Computed values

Formula  Symmetry  Functional  Result  measured
BaLa4Si3O13  P21/m  r²SCAN  shear modulus 48 GPa; Young's modulus 126 GPa  -
triclinic Ni₃MnO₇  No. 2  r²SCAN  formation energy -1.2 eV per atom  -
tetragonal PbAl₂Te₄  No. 97  r2SCAN+rVV10 with the gap of HSE06, with independent particles  film's extinction coefficient k at 248 nm 2.02; film's refractive index n at 248 nm 2.41  -
CaNiSi2O6  C2/c  r2SCAN+U  bulk modulus 125 GPa  bulk modulus 124 GPa (single crystal, single-crystal X-ray P-V data to 7.76 GPa)